Calculations on TlZn3PAs2 (space group P-6m2) with WC yield an electronic density of states near the Fermi level (within about 0.2 eV) of 0.466 states/eV per atom. With PET-OMAD-S (machine-learned potential), we obtain for Ti4NbN5 (space group C2/m) (-1% uniaxial strain along [100]) a cell volume per atom of 9.5 Å³ per atom. With DFT-PBE, we obtain for MgZn2O3 (space group Cmc21) (+3% biaxial strain in the (001) plane) a longest Mg bond length in the first coordination shell of 2.014 Å and a strain component in the direction normal to (001) of -3.204 %. Calculations on NbTaK2O6 (space group P4mm) with DFT-r2SCAN yield a theoretical energy gap of 2.02 eV. Measurements on KTa0.5Nb0.5O3 (alloy) find a band gap of 3.6 eV. With DFT-PBEsol, we obtain for AlZnScO4 (space group R3m) (-3% equibiaxial strain in (0001)) a lowest optical-branch frequency at the BZ center (negative for an imaginary mode) of 102.9 cm-1. Calculations on h-boron nitride (space group P63/mmc) (-1.6% axial strain in the [11-20] direction) with rev-vdW-DF2 yield a unit-cell parameter a of 2.507 Å, a c of 6.542 Å, a crystal density of 2.338 g/cm^3, a ⟨dNN⟩ of 1.436 Å, a smallest first-neighbour distance of boron of 1.436 Å and a longest B bond length in the first coordination shell of 1.448 Å. When unstrained BN (P63/mmc) is measured, a = 2.504, c = 6.66 Å. When unstrained BN (hexagonal, P63/mmc) is measured, the density is 2.27 g/cm³ (ceramic, sintered). Calculations on 1T-FeCl2 (space group P-3m1) with rev-vdW-DF2 yield an electronic density of states near the Fermi level (within about 0.4 eV) of 0.813 states/eV per atom and a maximum local spin moment of 3.491 μB. Experiment gives FeCl2 (hexagonal, R-3m) an ordered moment of 4.4 μB (for Fe, neutron diffraction). Calculations on scandium orthotantalate (space group P-4m2) with WC yield a theoretical energy gap of 2.48 eV. With MACE-MPA-0 (machine-learned potential), we obtain for Nb2MoN3 (space group Immm) a cell volume per atom of 11.0 Å³ per atom. Calculations on Sn3Ge2Pb (space group Imm2) with PET-OMat-S (machine-learned potential) yield a lowest optical-branch frequency at the BZ center (negative for an imaginary mode) of 27.87 cm-1. Calculations on Mn2Na2Si2O7 (space group Ama2) with PBE+U yield a magnetic moment of 0.00 μB per atom. Calculations on SnSi4Ge5 (space group I-4m2) (+2% axial strain in the [001] direction) with GFN1-xTB (tight binding) yield an E(ε) − E(0) of 2.029 meV/atom and a uniaxial stress (tension positive) of 1.386 GPa. Calculations on Mo3NbS6Se2 (space group Pm) with GFN1-xTB (tight binding) (remark: doubtful: it relaxed to a cell whose proportions differ from the given one's by over 8%; without LO-TO splitting) yield a highest optical phonon frequency at Γ of 388 cm-1. Calculations on perovskite RbMnF3 (space group Pm-3m) with LDA+U yield a magnetic moment of 0.00 μB per atom. Calculations on SnGe3S4 (space group Cm) with TPSS yield an electron band mass of 0.19 m₀. Calculations on NbTaLi2O6 (space group C2) (-2.25% equibiaxial strain in (001)) with DFT (LDA) yield a theoretical smallest direct gap of 3.649 eV. Calculations on AgCoCa2 (space group P4/mmm) (+1% equibiaxial strain in (001)) with DFT-PBEsol yield an electronic density of states near the Fermi level (within about 0.2 eV) of 0.999 states/eV per atom, an average vF of 2.609 10⁵ m/s, a spin polarisation in the vicinity of the Fermi level of -63.70 %, a maximum local spin moment of 0.988 μB, an E(ε) − E(0) of 0.439 meV/atom and a half-trace of the in-plane stress tensor (compression negative) of 0.417 GPa. Calculations on Nb6As5P (space group C2) (+2% equibiaxial strain in (001)) with DFT-PBE (remark: doubtful: so small a gap may close between the k-points) yield a theoretical energy gap of 0.02 eV. With DFT-r2SCAN, we obtain for GeSiO4 (space group P321) (at 6 GPa) a cell volume per atom of 14.9 Å³ per atom. With GLLB-SC, we obtain for CO2 (space group P3221) (at 2.5 GPa) an electron band mass of 1.26 m₀. Calculations on SnAuIn3 (space group Cm) with DFT (LDA) (remark: doubtful: it includes the strain energy of another functional's geometry) yield an E_form of -0.02 eV per atom. With PET-OMAD-S (machine-learned potential), we obtain for GeSn2C3 (space group C2/m) a cell volume per atom of 15.3 Å³ per atom. With DFT-PBEsol, we obtain for cubic BAs (space group F-43m) a hole effective mass (harmonic mean over directions) of 0.229 m₀. Calculations on Zn3PBi (space group Pmm2) (biaxially strained by +2.4% in the (001) plane, cell otherwise fixed) with DFT-PBEsol (remark: doubtful) yield an E(ε) − E(0) of 7.897 meV/atom.